First-principles data

formula, space group, case, functional, remark, result, lab value
Na2TaNbO6, R3, -, RPBE, doubtful: it includes the strain energy of another functional's geometry, E_form -2.44 eV atom⁻¹, -
MnFePtNi, "R3m, No. 160", -, LAK, "not the ground state; doubtful: the average over energy may be far from the value at the Fermi level itself, and can even change the other way", density of states within about 0.4 eV of the Fermi energy 0.510 states/eV per atom, -
gallium selenide (GaSe), -, "two-dimensional (2D) nanosheet, two layers, turned 180°, Se over Se", r²SCAN+D3(BJ), -, calculated band gap 2.17 eV, -
SnBiSbTe4, -, "sheet, two layers, parallel, Te over a deeper Te", WC, doubtful, IP 4.89 eV, -
In4AlGaN6, "Pm, No. 6", 1 + 1 superlattice, PET-OMAD-S+D3(BJ) (machine-learned potential), -, V/N 13.7 Å3/atom, -
HfSeTe, -, two-dimensional (2D) nanosheet, DFT-r2SCAN, doubtful: it includes the strain energy of another functional's geometry, E_form -1.25 eV atom⁻¹, -
Hf2ZrSnH8, "R-3m, No. 166", 1 + 1 superlattice, DFT-r2SCAN, -, V/N 10.4 Å3/atom, -
ZnGeAsP, I212121, 1 + 1 superlattice, DFT-r2SCAN, -, V/N 21.2 Å3/atom, -
Mn2Cd2AsPI2, "P3m1, No. 156", 2 + 2 superlattice, DFT-PBE, -, E_form -0.06 eV atom⁻¹, -
PtSe2, -, sheet, HSE06@PBE, -, electron affinity χ 4.12 eV, -
Al2SeS, -, "two-dimensional (2D) nanosheet, two layers, parallel, Se over S", r²SCAN+D3(BJ), -, IP 6.08 eV, -
AuNiPdIn, P3m1, -, PET-OMat-S (machine-learned potential), -, V/N 16.7 Å3/atom, -
carbon (C), -, "two-dimensional (2D) nanosheet, two layers, parallel, C over C", rev-vdW-DF2, doubtful, workfunction 4.42 eV, -
Al2LaSbO6, P4/mmm, 1 + 1 superlattice, PBEsol+D3(BJ), doubtful, hole effective mass (harmonic mean over directions) 1.106 m_0, -
Y2MnNiCo2, "Pmma, No. 51", 1 + 1 superlattice, DFT-PBEsol, -, calculated band gap 0.00 eV, -
TiPdCdZn, Pmm2, -, DFT-PBEsol, -, cell length a 2.991 Å; cell parameter along the b axis 4.588 Å; cell length c 4.658 Å; density 8.624 g/cc; mean nearest-neighbor separation 2.713 Å; average distance from Ti to its 12 nearest neighbors 2.839 Å, -
alpha-SnS, Pnma, -, rev-vdW-DF2, -, V/N 24.6 Å3/atom, volume 24.54 Å³/atom (diffraction)
Mg3Zn3SSe5, "Cm, No. 8", 2 + 2 superlattice, DFT-PBEsol, -, E_form -0.95 eV atom⁻¹, -
Ca2TeSe, P4/mmm, 1 + 1 superlattice, SCAN, -, hole effective mass (harmonic mean over directions) 0.376 m_0, -
Rh2SiGe, "P2_1/c, No. 14", 2 + 2 superlattice, DFT-r2SCAN, -, density of states within about 0.4 eV of the Fermi energy 0.388 states/eV per atom, -
HfMoN2, "P-6m2, No. 187", -, DFT-PBEsol, -, density of states within about 0.4 eV of the Fermi energy 0.541 states/eV per atom, -
gallium telluride (GaTe), -, "two-dimensional (2D) nanosheet, two layers, turned 180°, Te over a hollow", MACE-MPA-0+D3(BJ) (machine-learned potential), -, bilayer binding energy 0.311 J/m2, -
In2NAs, "P-4m2, No. 115", -, DFT-PBEsol, -, V/N 21.1 Å3/atom, -
cadmium bromide (CdBr2), -, "two-dimensional (2D) nanosheet, two layers, parallel, Br over Cd", rev-vdW-DF2, -, cell length a 4.003 Å; mean nearest-neighbor separation 2.801 Å; vertical height h between the lowest and highest atoms 9.515 Å; spacing d between monolayer centers in the bilayer 6.350 Å, -
CrFeTe2, "Pmmn, No. 59", 2 + 2 superlattice, DFT-PBEsol, -, V/N 19.2 Å3/atom, -
Hf2GeSiS2, "P-4m2, No. 115", -, DFT-r2SCAN, doubtful: it includes the strain energy of another functional's geometry, E_form -1.23 eV atom⁻¹, -
InAlPSb, Pmm2, -, DFT-PBE, -, density 4.373 g/cc; mean nearest-neighbor separation 2.550 Å; cell length a 4.249 Å; cell parameter along the b axis 4.324 Å; cell length c 6.086 Å; average distance from P to its 4 nearest neighbors 2.539 Å, -
ZnCdSeTe, P3m1, 2 + 2 superlattice, DFT-PBEsol, -, V/N 27.9 Å3/atom, -
Fe2CoNiB4, "Pmm2, No. 25", 1 + 1 superlattice, DFT-PBEsol, -, E_form -0.43 eV atom⁻¹, -
Sn2Ge2SeSTe2, "Pm, No. 6", 2 + 2 superlattice, DFT-PBEsol, doubtful: the gap is so narrow that the bands may be inverted, electron band mass 0.42 m_0, -
TaNbAsP, Pm, 2 + 2 superlattice, SevenNet-0 (machine-learned potential), -, arithmetic mean of the Voigt and Reuss shear moduli 61.24 GPa; Young's modulus (Voigt–Reuss–Hill average) 164.1 GPa; Poisson's ratio (Voigt–Reuss–Hill average) 0.340; polycrystalline P-wave velocity 5.221 km s⁻¹; transverse elastic wave velocity in the polycrystal 2.571 km s⁻¹; θD^el 334.1 K, -
sodium niobate (NaNbO3), "Amm2, No. 38", -, SevenNet-0+D3(BJ) (machine-learned potential), -, E_form -2.46 eV atom⁻¹, "NaNbO3 (orthorhombic perovskite, Pbcm): formation enthalpy -1299 kJ/mol, or -2.692 eV/atom (powder, 298 K, oxide melt solution calorimetry with thermochemical cycle)"